Computed values

formula; symmetry; case; functional; remark; result; experiment
MgAu2P4; I41/a, tetragonal; -; r2SCAN; -; "crystal density 5.80 g cm⁻³; energy above the convex hull of competing phases 138 meV/atom; cohesive energy (E_coh) 3.34 eV per atom"; -
Rb2TlH3S3; Cm, monoclinic; -; HSE06; -; V/N 26.5 Å³/atom; -
BaPd2Al2; I4/mmm, tetragonal; wavelength: 633, thickness: 10; PBEsol, for the best-conducting or the mean polarisation; above a zero of ε1 at 2.95 eV that is too damped to count; energy of the first plasmon for the polarisation of highest conductivity or averaged over polarisations 11.40 eV; -
Ti2TaRe; Fm-3m, cubic; -; r2SCAN; -; V/N 16.1 Å³/atom; -
Na2HgSe2; Ibam, orthorhombic; -; r2SCAN+rVV10; -; V/N 25.7 Å³/atom; -
BaCaNH; P63mc, hexagonal; -; G₀W₀@r2SCAN (with r2SCAN's spin-orbit coupling added); -; "calculated smallest direct gap from G0W0 with spin-orbit coupling 3.01 eV; calculated minimum direct gap minus fundamental gap from G0W0 with spin-orbit coupling 0.00 eV"; -
Ba2O(CN2); R-3m, rhombohedral; -; HSE06+D3; -; formation energy -1.48 eV per atom; -
Cs3H(SH)2; Amm2; -; r2SCAN; -; V/N 27.5 Å³/atom; -
Pb3LaO4Cl; I4mm, tetragonal; -; r2SCAN; -; electronic part of the relative permittivity at the r²SCAN level 5.24; -
BiTe2; P-3m1; -; r2SCAN, for the best-conducting or the mean polarisation; -; energy of the first plasmon for the polarisation of highest conductivity or averaged over polarisations 5.60 eV; -
AcRu4P12; Im-3, cubic; -; PBEsol; -; "direction-averaged CLTE (PBEsol, full QHA, T = 300 K) 6.3 ppm/K; PBEsol thermal expansion mode cancellation ratio −α_neg/α_pos at room temperature 0.0 %"; -
LiThB; P-62m, hexagonal; -; PBE; -; "crystal density 7.99 g cm⁻³; energy above the convex hull of competing phases 322 meV/atom; cohesive energy (E_coh) 4.65 eV per atom; density of states at the Fermi level 0.42 per eV per atom"; -
hexagonal indium nitride; -; -; r2SCAN; -; formation energy -0.10 eV per atom; formation enthalpy -21 kJ/mol (wurtzite, 298 K)
lithium metaarsenite (LiAsO2); P21, monoclinic; -; r2SCAN; without LO-TO splitting; highest phonon wavenumber at q = 0 (without LO–TO splitting) 811 1/cm; -
tetragonal bismuth oxybromide; P4/nmm, tetragonal; -; r2SCAN; -; formation energy -1.24 eV per atom; formation enthalpy -1.03 eV/atom
LiIrIn2; Fm-3m, cubic; -; r2SCAN; -; "crystal density 10.47 g cm⁻³; energy above the convex hull of competing phases -18 meV/atom; cohesive energy (E_coh) 3.78 eV per atom; density of states at the Fermi level 0.35 per eV per atom"; -
AuScO2; R-3m, rhombohedral; -; r2SCAN; -; calculated minimum direct band gap 2.29 eV; -
SrGeI4; P21/m, monoclinic; -; r2SCAN+rVV10; -; electron effective mass m* 0.68 m₀; -
potassium tetrafluorobromate (KBrF4); I4/mcm, tetragonal; -; r2SCAN; -; formation energy -1.74 eV per atom; formation enthalpy -967.4 kJ/mol (quoted from Shagalov's 2010 dissertation)
LiAlSi2S6; C222, orthorhombic; -; r2SCANh; -; V/N 20.8 Å³/atom; -
PaPtP; P-6m2; element: H; the filling of voids (a learned potential's choice of filling); -; number of H atoms inserted per formula unit 1; -
KTlCuCl3; Cmcm; -; optB86b-vdW; -; formation energy -1.29 eV per atom; -
BiThTe; P4/nmm, tetragonal; -; r2SCAN+rVV10; -; calculated bandgap energy 0.00 eV; -
K2Ag6S7; P3, trigonal; -; r2SCAN; -; "crystal density 3.89 g cm⁻³; energy above the convex hull of competing phases 101 meV/atom; cohesive energy (E_coh) 2.96 eV per atom"; -